PBE gives LaSO (Cmce) a cell parameter a of 13.34 Å, a unit-cell parameter b of 5.958 Å, a lattice parameter c of 5.953 Å, a D_calc of 5.250 g cm⁻³, an average distance from each atom to its closest neighbor of 2.304 Å and a shortest interatomic distance of 2.119 Å. In experiments on it, a = 13.215, b = 5.943, c = 5.938 Å (diffraction, on the paper's own axes).
PET-OMAD-S (machine-learned potential) gives ordered Sc0.6In0.4N (C2/m) a cell volume per atom of 11.7 Å^3/atom.